Simulation summary

Formula & Symmetry & Method & Formation energy [eV per atom] & experiment \\
\hline
YAgP$_2$S$_6$ & P$\bar{3}$1c & HSE06+D3 & -0.8 & - \\
Sr$_2$YbMgSi$_2$O$_8$ & P2$_1$/c & DFT-r2SCAN & -3.2 & - \\
RbAgCdTe2 & Pnma & HSE06+D3 & -0.6 & - \\
Cu$_2$Ta$_4$O$_{11}$ & P2$_1$ & r²SCAN+U & -2.7 & - \\
Li2SnS3 & C2/m & r²SCAN+rVV10 & -1.1 & - \\
Li2Ca2GaAlN4 & P21 & r²SCAN+rVV10 & -1.1 & - \\
WSiP3 & P-3m1 & rev-vdW-DF2 & -0.3 & - \\
W$_2$Ir$_3$B$_5$ & Amm2 & r²SCAN+rVV10 & -0.2 & - \\
YWB$_4$ & Pbam & DFT-r2SCAN & -0.6 & - \\
Ca$_2$Nb$_2$O$_7$ & Cc & DFT-r2SCAN & -3.2 & Ca2Nb2O7 (P21): formation enthalpy -3346 kJ/mol (298.15 K) \\
Ba2C12HF & P-6m2 & DFT-r2SCAN & -0.5 & - \\
LiPd$_2$Be$_{15}$ & P$\bar{6}$m2 & DFT-r2SCAN & -0.2 & - \\